We ran SevenNet-0 (machine-learned potential) on Si4C3Ge [P-43m] and found that its volume is 12.7 Å³ per atom.

We ran PET-OMAD-S (machine-learned potential) on B2 RuSc [Pm-3m] and found that its volume is 15.8 Å³ per atom. In experiments on it, the volume is 16.43 Å³/atom (diffraction).

We ran r2SCAN on the chromium oxide CrO [P42/mmc] (ε_biax = -0.8% in the (001) plane) and found that its strain normal to the (001) plane is 0.592 %.

We ran rVV10 on the molybdenum tin sulfide MoSn4S10 [P-3m1] (at p = 2 GPa) (remark: doubtful: the average over energy may be far from the value at the Fermi level itself, and can even change the other way) and found that its density of states within about 0.4 eV of the Fermi level is 0.215 states/eV per atom.

When the potassium scandium titanium oxide KScTi2O6 [I-42m] (at p = 6 GPa) is calculated with CHGNet 0.3.0 (machine-learned potential), the volume is 10.9 Å³ per atom.

When the rubidium aluminum oxide RbAlO2 [Fd-3m] (ε_biax = +1.6% in the (001) plane) is calculated with RPBE, the calculated band gap is 3.34 eV.

We ran HSE06@PBE on low cristobalite (SiO2) and found that its calculated smallest direct gap is 7.409 eV. When SiO2 (P42/mnm) is measured, the optical gap is 8.75 eV (single crystal, 290 K, optical absorption threshold).

We ran HSE06@PBE on H2Cd2SiO5 [Imm2] (lattice fixed to that of H2Zn2SiO5) and found that its calculated band gap is 3.76 eV.

When the magnesium cobalt silicide MgCo6Si6 [P6/mmm] is calculated with PBE, the density of states within about 0.4 eV of the Fermi level is 0.463 states/eV per atom.

We ran PBEsol0 on Na4SiGeO6 [Cm] (at p = 6 GPa) and found that its calculated smallest direct gap is 6.288 eV.

When the hafnium tin sulfide HfSn3S8 [I-42m] is calculated with SevenNet-l3i5 (machine-learned potential), the energy of formation is -0.47 eV per atom.

We ran r2SCAN on the cesium hafnium vanadium bromide Cs2HfVBr6 [P-3m1] (remark: doubtful: it includes the strain energy of another functional's geometry) and found that its energy of formation is -1.63 eV per atom.

We ran PBEsol on the yttrium scandium gallium nitride YSc2Ga2N5 [R-3m] and found that its calculated band gap is 0.88 eV.

We ran PBEsol on the barium tin zirconium oxide BaSnZr2O6 [Pmm2] and found that its volume is 14.6 Å³ per atom.

When the gallium aluminum antimonide GaAlSb2 [Ima2] is calculated with optB88-vdW, the hole mass (harmonic mean over directions) is 0.102 m_e.

When PbSnSeTe [P4/mmm] is calculated with PET-MAD-S 1.6 (machine-learned potential), the energy of formation is -0.43 eV per atom.

When BSb [F-43m] is calculated with PBEsol, the volume is 17.7 Å³ per atom.

When Y4PSe3 [Pm-3m] is calculated with PBE, the density of states within about 0.2 eV of the Fermi level is 0.400 states/eV per atom, the shear modulus (Hill average) is 44.09 GPa, the Young's modulus (Hill average) is 112.2 GPa, the elastic constant C11 is 197.2 GPa, the elastic constant C12 is 24.67 GPa and the elastic constant C44 is 27.14 GPa.

We ran PBEsol on W2TeO9 [P4/mmm] (biaxially strained by +2% in the (001) plane, cell otherwise fixed) and found that its density of states within about 0.4 eV of the Fermi level is 0.261 states/eV per atom, its energy relative to the unstrained cell is 18.94 meV/atom and its mean in-plane stress, positive in tension is 10.68 GPa.

We ran r2SCAN on SrAl2Si2 [P-3m1] and found that its lattice constant a is 4.188 Å, its lattice constant c is 7.442 Å, its density is 2.905 g/cm³ and its mean distance to the nearest neighbour is 2.657 Å. As measured, it has a = 4.19, c = 7.429 Å (trigonal CaAl2Si2-type, powder XRD).

When the Fe-Ni compound Fe4Ni [I4/mmm] is calculated with PBE, the density of states within about 0.2 eV of the Fermi level is 0.799 states/eV per atom, the spin polarisation near the Fermi level is -25.77 % and the largest spin moment on one atom is 2.474 μB.

When TiSiO4 [P-3m1] is calculated with PBEsol, the hole mass (harmonic mean over directions) is 1.141 m_e.

When CsICl2 [R-3m] is calculated with SCAN, the energy of formation is -1.42 eV per atom. Experimentally, it has a formation enthalpy of -511 kJ/mol (powder, reaction calorimetry with aqueous silver nitrate).

When Ge2SbS2I3 [Cmcm] is calculated with rev-vdW-DF2 (remark: doubtful), the hole mass (harmonic mean over directions) is 1.549 m_e.